## hexagonal GdCu5
DFT (PBEsol) results
electronic density of states near the Fermi level (within about 0.2 eV): 0.587 states/eV per atom
spin polarisation near the Fermi level: 2.63 %

## orthorhombic NbSn2 (space group #70), uniaxial [001] strain of -2.4%
DFT (LDA) results
electronic density of states near the Fermi level (within about 0.4 eV): 0.517 states/eV per atom

## orthorhombic TiW4 (space group #69)
DFT (PBEsol) results
longest W bond length in the first coordination shell: 2.737 Å

## HfZrTi2O8 (space group Pm), +1.5% uniaxial strain along [010], other dimensions held
DFT (PBEsol) results
CBM effective mass: 1.32 m₀

## rhombohedral Mg5ZnSe6 (space group #146)
HSE06@PBE results
computed minimum direct energy gap: 3.185 eV

## CdIBr (space group P4/nmm)
DFT (r2SCAN) results
electronic density of states near the Fermi level (within about 0.2 eV): 0.072 states/eV per atom

## Mg3Cd4SeTe6 (space group Cm)
PET-MAD-S 1.6 (machine-learned potential) results
ΔEf: -0.83 eV atom⁻¹

## NaGe2N3 (space group Cmc21)
RPBE results
mean high-frequency relative permittivity: 5.055
directionally averaged long-wavelength refractive index: 2.248

## TiO2(B), +0.75% (100) biaxial strain
DFT (PBEsol) results
CBM effective mass: 1.99 m₀
expt.: unstrained TiO2 (anatase, I41/amd): electron mass 1 m_e (single crystal)

## monoclinic ordered NbMoSe2.5S0.5 (space group #6), +0.8% (001) biaxial strain
PET-OMAD-S (machine-learned potential) results
strain energy per atom: 0.960 meV atom⁻¹
mean biaxial stress (tension positive): 1.037 GPa

## hexagonal BAl2N3 (space group #186)
DFT (PBE) results
CBM effective mass: 0.50 m₀

## rhombohedral Nb3V3Sn2 (space group #155)
MACE-MPA-0 (machine-learned potential) results
softest optical mode frequency at q = 0 (negative if unstable): 76.23 cm^-1

## hexagonal WPb2 (space group #180)
AM05 results
ΔEf: 1.05 eV atom⁻¹

## MgZnO2 (space group P3m1), P3m1 order with 33% unlike pairs
SevenNet-0 (machine-learned potential) results
average volume per atom: 12.3 Å³ per atom

## CrFeI4 (space group Cm)
LAK results
net magnetization: 1.32 μB/atom

## GaAlSb2 (space group Cm), +4.5% shear strain between [100] and [010]
DFT (PBE) results
computed minimum direct energy gap: 0.369 eV

## orthorhombic ordered Sb2Se1.5Te1.5 (space group #31), +0.5% (010) biaxial strain
PBE+D3(BJ) results
average volume per atom: 29.0 Å³ per atom

## Heusler MnNi2Ge (space group Fm-3m)
DFT (PBEsol) results
net magnetization: 0.96 μB/atom

## pyrite-type NiS2, +2% (001) biaxial strain
WC results
electronic density of states near the Fermi level (within about 0.4 eV): 0.703 states/eV per atom

## trigonal ordered AlAs0.5P0.5 (space group #156)
GW (G0W0 from LDA) results
computed band-gap energy: 2.20 eV

## orthorhombic ZnGaAlO4 (space group #74), +4.5% biaxial strain parallel to (100), zero out-of-plane strain
DFT (r2SCAN) results
strain energy per atom: 55.72 meV atom⁻¹
mean biaxial stress (tension positive): 18.27 GPa

## tetragonal ZrTi3NbN5 (space group #107), +2.4% (001) biaxial strain
rev-vdW-DF2 results
electronic density of states near the Fermi level (within about 0.2 eV): 0.446 states/eV per atom
strain energy per atom: 22.65 meV atom⁻¹
mean biaxial stress (tension positive): 13.57 GPa

## La2TiGaO6 (space group P4/mmm)
hybrid DFT (HSE06) results
highest spin magnetic moment among all atomic sites: 0.505 μB

## rhombohedral ordered Ga0.5Al1.5O3 (space group #148), +1% (0001) biaxial strain
DFT (PBEsol) results
computed minimum direct energy gap: 4.251 eV
expt.: Ga0.5Al1.5O3 (alloy, R-3c): band gap 7.88 eV (film, XPS energy-loss onset)